First-principles data

According to MACE-MPA-0 (machine-learned potential), the Co-Ni compound CoNi4 [I4/m, no. 87] has a volume of 11.0 Å³ per atom.

According to r²SCAN, the potassium tin arsenide K2SnAs2 [Ibam, no. 72] (under uniaxial strain of +0.8% in the [010] direction) has a volume of 34.1 Å³ per atom.

At the PBEsol level, NbSi2C3 [P3m1, no. 156] shows a volume of 11.5 Å³ per atom.

According to LDA, Ga7AlAs2Sb6 [Pm, no. 6] has a volume of 26.4 Å³ per atom.

According to EAM (force field), the Fe-Pd-Ni compound FePd2Ni5 [I4/mmm, no. 139] (3 GPa) has a volume of 11.9 Å³ per atom.

According to r²SCAN, the V-Pd compound V2Pd3 [I4/mmm, no. 139] has a volume of 14.1 Å³ per atom.

According to rVV10, CClN [R3m] has a volume of 19.1 Å³ per atom. In the lab, CClN (Pmmn) shows a volume of 21.63 Å³/atom (diffraction).

At the PBEsol level, the manganese tin germanide Mn3SnGe2 [P6/mmm, no. 191] shows a volume of 15.4 Å³ per atom.

At the CHGNet 0.3.0 (machine-learned potential) level, the Sc-Co-Pt compound Sc3CoPt2 [P4/mmm, no. 123] (-1.5% biaxial strain parallel to (001)) (remark: doubtful: it relaxed to a cell whose proportions differ from the given one's by over 8%) shows a volume of 17.1 Å³ per atom.

At the HSE12 level, the Mg-Ti-Ag compound MgTiAg4 [Cmmm, no. 65] (under uniaxial strain of -0.75% in the [100] direction) shows a volume of 17.2 Å³ per atom.

At the BLYP level, the Sc-Ag-Cu compound Sc3Ag2Cu [P-3m1, no. 164] shows a volume of 19.9 Å³ per atom.

At the PET-OMat-S (machine-learned potential) level, monoclinic GdNbO4 (under uniaxial strain of -1% in the [010] direction) shows a volume of 13.1 Å³ per atom.

According to PET-OMAD-S+D3(BJ) (machine-learned potential), WMo2Se6 [P-6m2] has a volume of 19.3 Å³ per atom.

At the r²SCAN level, Ta6W5Ru [Immm] shows a volume of 16.7 Å³ per atom.

According to SevenNet-0 (machine-learned potential), the strontium niobium oxide SrNb2O6 [P-31m, no. 162] (-1.6% biaxial strain parallel to (0001)) has a volume of 14.8 Å³ per atom. Measurements on unstrained SrNb2O6 (P21/c) find a volume of 13.18 Å³/atom (diffraction).

According to PET-MAD-S 1.6 (machine-learned potential), the lanthanum lutetium antimonide La5LuSb6 [C2/m, no. 12] has a volume of 33.7 Å³ per atom.